With r²SCAN+rVV10, we obtain for palladium dioxide (space group C2/m, no. 12) a magnetic moment of 0.00 μB per atom.

Calculations on CuAlF6 (space group P21/c) with r²SCAN+rVV10 yield a largest atomic moment of 1.18 μB, a magnetisation of 0.00 T and a lead of parallel spins over the best other order of -88 meV per magnetic atom.

With r²SCAN, we obtain for La2YO4Br (space group P4/mmm) a bulk modulus of 61 GPa.

With the study of a defect in HSE06 (on r²SCAN's structures), we obtain for a N dopant on an O site in KCuU<sub>2</sub>V<sub>2</sub>O<sub>12</sub> (space group Pc, no. 7) a defect's donor level by HSE06, below the conduction-band bottom of 2.15 eV, a defect's acceptor level by HSE06, above the valence-band top of 0.73 eV and a defect's deepest level by HSE06, from the nearer band edge of 0.73 eV.

With band alignment in G0W0 (on r²SCAN's bands), we obtain for the (110) surface of K2NaYF6 (space group P21/c) (remark: about 1.7 eV more on a face of like energy) an ionisation energy by G0W0 at the most stable face of 10.60 eV and an electron affinity by G0W0 at the most stable face of -1.00 eV.

Calculations on the neutral In vacancy in ZrAuIn (space group F-43m, no. 216) with DFT-LDA yield a change of the net moment by a vacancy of 0.00 μB.

Calculations on a (001)-oriented copper metavanadate surface (space group P2<sub>1</sub>/c, no. 14) with r²SCAN yield a surface energy of 0.65 J/m².

Calculations on TiVO<sub>4</sub>F·H<sub>2</sub>O (space group P1, no. 1) with r²SCAN+D4 yield a bulk modulus of 48 GPa.

Calculations on Pb3Ru3O10 (space group I-4m2) with r²SCAN yield a bulk modulus of 152 GPa.

Calculations on TiFeOs2Al2 (space group Cmmm) with r²SCAN yield a largest atomic moment of 2.28 μB, a magnetisation of 0.00 T, a size of the spin polarisation at Fermi level of 0.00 % and a lead of parallel spins over the best other order of -27 meV per magnetic atom.

With r²SCAN, we obtain for a (011)-oriented Mg<sub>2</sub>HgAs<sub>2</sub> surface (space group Ibca, no. 73) a surface energy of 0.53 J/m².

Calculations on the (2-10) surface of Zn4Ti3Ge3O16 (space group P1) with r²SCAN yield a surface energy of 1.17 J/m².

With r²SCANh, we obtain for Mg<sub>15</sub>PtHf<sub>16</sub>N<sub>32</sub> (space group P-4m2, no. 115) a volume of 11.2 Å³ per atom.

With r²SCAN, we obtain for RhIrP (space group Fm-3m, no. 225) a magnetic moment of 0.00 μB per atom.

With r²SCAN+rVV10, we obtain for YMoB<sub>4</sub> (space group Pbam, no. 55) a shear modulus of 202 GPa and a Young's modulus of 466 GPa.

With HSE, we obtain for Zn<sub>2</sub>Al<sub>2</sub>Se<sub>5</sub> (space group Cmc2<sub>1</sub>, no. 36) a theoretical band gap of 2.75 eV.

With r²SCAN+rVV10, we obtain for the (0001) surface of Ca2Sc2O5 (space group R-3m) a surface energy of 0.26 J/m².

Calculations on a (0001)-oriented Bi<sub>2</sub>Si<sub>3</sub>S<sub>9</sub> surface (space group P6<sub>3</sub>/m, no. 176) with r²SCAN+rVV10 yield an ionization energy of 5.47 eV.

Calculations on TiNb<sub>3</sub>S<sub>6</sub> (space group P6<sub>3</sub>/mcm, no. 193) with r²SCAN+rVV10 yield a density of 4.81 g/cm³, an energy above competing phases of -31 meV/atom, a cohesive energy of 5.85 eV/atom and a states at Fermi level of 0.07 per eV per atom.

When LuB2C2 (P4/mbm) is measured, the volume is 9.76 Å³/atom (diffraction). With GGA-PBEsol, we obtain for LuB<sub>2</sub>C<sub>2</sub> (space group Pbam, no. 55) a volume of 9.7 Å³ per atom.

Calculations on hafnium germanate (space group I4<sub>1</sub>/amd, no. 141) with G0W0 with spin-orbit coupling yield a theoretical band gap of 6.89 eV.

Calculations on SrMn<sub>3</sub>InAl<sub>7</sub>Te<sub>16</sub> (space group P1, no. 1) with HSE yield a volume of 33.6 Å³ per atom.

Calculations on MnPd<sub>4</sub>In (space group P2<sub>1</sub>/m, no. 11) with r²SCAN yield a largest atomic moment of 4.19 μB, a magnetisation of 0.00 T, a size of the spin polarisation at Fermi level of 0.00 % and a lead of parallel spins over the best other order of -41 meV per magnetic atom.

With r²SCAN+rVV10, we obtain for Ba<sub>4</sub>La<sub>3</sub>H<sub>17</sub> (space group R-3, no. 148) a density of 4.38 g/cm³, an energy above competing phases of 27 meV/atom and a cohesive energy of 3.21 eV/atom.

With r²SCAN+rVV10, we obtain for BiNb<sub>2</sub>S<sub>4</sub> (space group R-3m, no. 166) a bulk modulus of 66 GPa.

With r²SCAN, we obtain for Hg4Hf5N4 (space group R-3m) a bulk modulus of 119 GPa.

With r²SCAN+rVV10, we obtain for Y<sub>6</sub>RuTe<sub>2</sub> (space group P-62m, no. 189) a shear modulus of 28 GPa and a Young's modulus of 74 GPa.

With r²SCAN, we obtain for CsCuThSe<sub>2</sub>S (space group Cmcm, no. 63) a density of 5.78 g/cm³, an energy above competing phases of -1 meV/atom and a cohesive energy of 4.71 eV/atom.

Calculations on CaY3Ge3 (space group R3c) with r²SCAN yield a shear modulus of 36 GPa and a Young's modulus of 90 GPa.

Calculations on a (130)-oriented BaTbCuSeS<sub>2</sub> surface (space group Cmcm, no. 63) with r²SCAN yield a surface energy of 0.48 J/m².

Calculations on Co<sub>3</sub>BeSi<sub>2</sub>P<sub>2</sub> (space group R-3m, no. 166) with r²SCAN yield a formation energy of -0.34 eV per atom.

Calculations on beta-sodium gallate with r²SCAN yield a hole self-trapping energy of 0.68 eV, a depth of the self-trapped hole's level of 1.86 eV and a depth of the level of a hole self-trapped on O of 1.86 eV.